With PBE+D3(BJ), we obtain for ordered HfSe<sub>0.5</sub>S<sub>1.5</sub> (No. 164) a mean atomic volume of 22.4 Å³/atom. With DFT (PBEsol), we obtain for WMoIrCo<sub>4</sub>Cu (No. 6) a mean atomic volume of 11.9 Å³/atom. Calculations on 4H-germanium with DFT-LDA yield a mean atomic volume of 21.8 Å³/atom. When Ge (Fd-3m) is measured, the volume is 22.63 Å³/atom (diffraction). With PET-OMAD-S (machine-learned potential), we obtain for MoW<sub>2</sub>GeSi<sub>5</sub> (No. 8) a mean atomic volume of 13.6 Å³/atom. With MACE-MPA-0 (machine-learned potential), we obtain for Ga<sub>2</sub>AlN<sub>2</sub>P (No. 8) a mean atomic volume of 14.1 Å³/atom. With EAM (force field), we obtain for Fe<sub>2</sub>PtPd (No. 47) a mean atomic volume of 13.0 Å³/atom. With DFT (PBEsol), we obtain for BaSrTiZrO<sub>6</sub> (No. 47) a mean atomic volume of 13.3 Å³/atom. Calculations on Na<sub>2</sub>SrV<sub>4</sub>O<sub>12</sub> (No. 125) with DFT (PBE) yield a mean atomic volume of 15.4 Å³/atom. Experiment gives Na2SrV4O12 (P4/nbm) a volume of 14.77 Å³/atom (diffraction). Calculations on CaPbTi<sub>2</sub>O<sub>6</sub> (No. 25) with DFT (PBEsol) yield a mean atomic volume of 12.6 Å³/atom. Calculations on ordered PdSe<sub>0.5</sub>S<sub>1.5</sub> (No. 7) with DFT (PBEsol) yield a mean atomic volume of 19.2 Å³/atom. Calculations on Ag (Fm-3m) with EAM (force field) yield a mean atomic volume of 17.1 Å³/atom. In the lab, it shows a volume of 17.06 Å³/atom (diffraction). Calculations on body-centered cubic niobium metal with MEAM (force field) yield a mean atomic volume of 18.0 Å³/atom. Experimentally, it has a volume of 18.07 Å³/atom (diffraction).